Within r²SCAN, intermetallic ScIrCoGa in F4̄3m is found to have a formation energy of -0.6 eV per atom.
Within r²SCAN, Hf₃NbN₄ (hafnium niobium nitride) in I4/mmm is found to have a volume of 11 Å³ per atom.
LaMnSi₂ (lanthanum manganese silicide) in Cmcm was studied in SOGGA, where its volume equals 18 Å³ per atom. Measurements on LaMnSi2 (Cmcm) find a volume of 18.86 Å³/atom (293 K, diffraction).
Within HSE06, antiperovskite SnSr₃O (+2.4% biaxial strain in the (001) plane) (remark: doubtful: the result may have an error that comes from the set-up or the analysis) is found to have a mean in-plane stress, positive in tension of 2.544 GPa.
Zn₂Cd₄S₃Se₃ in P3m1 was studied in r²SCAN, where its mean electron effective mass equals 0.13 electron masses.
Within r²SCAN, intermetallic MgPt₅ in Cmmm (+1.5% uniaxial strain along [100]) (remark: without LO-TO splitting) is found to have a highest zone-center phonon frequency of 287 cm⁻¹.
Within PET-OMat-S (machine-learned potential), In₂SnS (indium tin sulfide) in I4̄2d (remark: without LO-TO splitting) is found to have a highest zone-center phonon frequency of 207 cm⁻¹.
Within LDA, In₂CoNiSb₂ (indium cobalt nickel antimonide) in R3m is found to have a density of states within about 0.2 eV of the Fermi level of 0.397 states/eV per atom.
Within PBEsol, MnNi7 in Fm-3m is found to have a lowest optical phonon at the zone centre (negative if imaginary) of 145.6 cm⁻¹.
ScAlN2 in R-3m (-1.6% uniaxial strain along [11-20]) was studied in HSE06, where its calculated smallest direct gap equals 3.843 eV.
HfSnPt₂Se₈ (hafnium tin platinum selenide) in P2/m (-1.2% uniaxial strain along [100]) was studied in N12-SX, where its calculated band gap equals 1.0 eV.
Within PBEsol, intermetallic Pd₉AlIn₂ in Immm (+1.6% biaxial strain in the (001) plane) is found to have a density of states within about 0.4 eV of the Fermi level of 0.588 states/eV per atom, an energy relative to the unstrained cell of 4.164 meV/atom and a mean in-plane stress, positive in tension of 2.545 GPa.
Within r²SCAN, intermetallic CaAg₂In in Fm3̄m is found to have a lattice constant a of 7.003 Å, a density of 7.168 g/cm³, a mean distance to the nearest neighbour of 3.032 Å, a shortest distance from Ag to its first shell of neighbours of 3.032 Å and a longest distance from Ag to its first shell of neighbours of 3.032 Å.
Al₂Ga₅P₃Sb₄ in R3m (at 6 GPa) was studied in PBE0, where its volume equals 23 Å³ per atom.
Within r²SCAN, In4AlP2Sb3 in R3m is found to have a lowest optical phonon at the zone centre (negative if imaginary) of 28.88 cm⁻¹.
Within vdW-DF3-opt2, cubic spinel zinc orthogermanate in Fd3̄m is found to have a volume of 11 Å³ per atom. In experiments on Zn2GeO4 (R-3), the volume is 13.41 Å³/atom (diffraction).